* antifluorite K₂PtBr₆: PET-OMat-S (machine-learned potential) average volume per atom 32.8 Å3/atom [lab value: volume 30.80 Å³/atom (diffraction)]
* Ge1 O2 Zn1 [Cmc2₁, no. 36], 1.5 GPa: rev-vdW-DF2 average volume per atom 11.7 Å3/atom
* Ba2 Nb1 O6 Ru1 [P4/mmm, no. 123], under biaxial strain of -1.5% in the (110) plane: SevenNet-l3i5 (machine-learned potential) average volume per atom 13.6 Å3/atom
* NaCl-type ZnTe: GGA-PBEsol average volume per atom 22.7 Å3/atom [lab value: ZnTe (F-43m): volume 28.22 Å³/atom (diffraction)]